Simulation summary

monoclinic Pt₇TeO₁₆ in C2/m | r2SCAN | ΔEf: -0.63 eV/atom
PbTiO3 in P4mm | LDA | average volume per atom: 12.1 Å^3/atom; vs experimental value: volume = 12.68 Å³/atom (298 K, diffraction)
spinel cadmium gallium oxide | r2SCAN | electronic dielectric permittivity εel (r2SCAN meta-GGA): 4.11
AlSb doped to 10^17.6 cm⁻³ with magnesium, grown at 680 °C in 10^−1 bar of hydrogen with the anion chemical potential a fraction 0.3 of the way from the anion-poor to the anion-rich limit, and subsequently annealed at 450 °C | Our DFT code (r2SCAN) | log10 hole carrier concentration (cm-3): 17.53 | chemical-potential supersaturation: -0.651 eV
orthorhombic BaAu in Cmcm | PBE | ΔEf: -0.74 eV/atom
CaIrSi3 in I4mm, (100) surface | r2SCAN | workfunction: 4.09 eV
fourfold vacancy in HfO2 at Δμ(O) = −2.1 eV | VASP (HSE06 single points, Freysoldt) | relaxation energy of the first added electron: 1.39 eV | binding energy E_bind: 0.000 eV
tetragonal Lu₂Pt₂Cu in P4/mbm | r2SCAN | density: 13.63 g/cc | energy above the convex hull of competing phases: 142 meV/atom | E_coh per atom: 5.75 eV/atom | electronic density of states at the Fermi level N(EF): 0.43 per eV per atom
K3NaMo2O8 in C2/c | r2SCAN | net spin moment: 0.00 Bohr magnetons per atom
hexagonal CsBa₂PtAg₅ in P6̄m2 | r2SCAN | average volume per atom: 30.8 Å^3/atom
trigonal bismuth sesquioxide (Bi₂O₃) in P3̄m1, (112̄2) surface | r2SCAN+rVV10 | surface energy: 0.45 J m⁻²
trigonal Li₂EuTe₂ in P3̄m1 | r2SCAN+rVV10 | average volume per atom: 27.6 Å^3/atom
cubic Sr₂TiGeO₆ in Fm3̄m | DD-r2SCANH with spin-orbit coupling | theoretical energy band gap: 5.08 eV
4H-SiC, doped with 10^18.9 cm⁻³ Al, grown at 1350 °C with anion share 1 and 10^−1 bar of hydrogen | Our DFT code (r2SCAN) (remark: hydrogen from H2 or its compound with the anion, whichever gives it the lower chemical potential) | log10 hole carrier concentration (cm-3): 18.16 | acceptor ionization energy EA: 0.160 eV | log10 of the number of compensating elementary charges per cm³: 12.21 | chemical-potential supersaturation: -0.467 eV
orthorhombic In₂CrSiO₈ in Amm2 | r2SCAN | net spin moment: 0.00 Bohr magnetons per atom
orthorhombic indium(II) sulfide | r2SCAN+rVV10 | average volume per atom: 23.7 Å^3/atom; vs experimental value: volume = 23.29 Å³/atom (diffraction)
LiO in Fm-3m | PBE | net spin moment: 0.50 Bohr magnetons per atom
GaP with 20% GaAs, doped with 10^16.5 cm⁻³ Hg, grown at 725 °C with anion share 0.5 and 10^−1.5 bar of hydrogen, annealed at 375 °C | VASP (PBEsol with hybrid band edges) | log10 hole carrier concentration (cm-3): 16.46 | log10 of the number of compensating elementary charges per cm³: 12.24 | chemical-potential supersaturation: -0.0313 eV
orthorhombic potassium vanadium trioxide (KVO₃) in Pbcm | HSE06 | theoretical minimum direct energy gap: 4.65 eV; vs experimental value: band gap = 3.1 eV (powder, 295 K, diffuse reflectance)
Σ5(310) boundary in aluminum decorated with boron and magnesium | VASP (PBEsol) | γGB: 0.068 J m⁻² | ideal work of separation: 1.85 J m⁻² | average segregation energy: -0.397 eV per solute
tetragonal iron dioxide (FeO₂) in P4₂/mnm | r2SCAN | maximum atomic magnetic moment μ_max: 2.93 μ_B | saturation magnetization: 0.00 T | energy change from FM to the most stable non-FM ordering: -198 meV per magnetic atom
cubic GaN doped with magnesium to a concentration of 10^16.2 cm⁻³ and annealed at 800 °C after growth at 1400 °C, anion share 1 and a hydrogen pressure of 10^0 bar | VASP (PBEsol with hybrid band edges) (remark: hydrogen from H2 or its compound with the anion, whichever gives it the lower chemical potential) | acceptor ionization energy EA: 0.127 eV
cubic perovskite RbPaO₃(100) | r2SCAN+rVV10 | valence band maximum below the vacuum level: 4.18 eV
Ti3V2Cu2C3 in R3m | a learned potential, on a structure that the potential relaxed and DFT didn't | mean atomic volume of the structure optimised with a machine-learned potential and not with DFT: 11.73 Å^3/atom | MLIP formation energy (MLIP-relaxed structure, no DFT relaxation): -0.481 eV/atom | ΔE_MLIP vs. competing phases (MLIP-relaxed, not DFT-relaxed): 90 meV/atom
monoclinic CrFeSb₄ in P2/m | r2SCAN | ΔEf: 0.02 eV/atom
orthorhombic Ra₂WO₅ in Pnma | r2SCAN | average volume per atom: 16.3 Å^3/atom
hexagonal Ti₂ZnN in P6₃/mmc, compare: structure | LDA against the same structure | relative energy ΔE_LDA with respect to the trial's reported lower-energy structure: 52 meV/atom
rhombohedral LuBiO₄ in R3̄m, no spin | r2SCAN+rVV10 | density: 10.26 g/cc | E_coh per atom: 5.27 eV/atom
rhombohedral PbGeTe₂(101̄7) in R3m | r2SCAN+rVV10 | surface energy: 0.37 J m⁻²
orthorhombic monocalcium gallate (CaGa₂O₄) in Cmcm | r2SCAN | ΔEf: -2.41 eV/atom
AcGaGe in I41md | PBEsol | ΔEf: -0.72 eV/atom
monoclinic Rb₂Na₃AlO₄ in C2, start: r²SCAN | GW (G₀W₀@r2SCAN) | theoretical energy band gap: 5.36 eV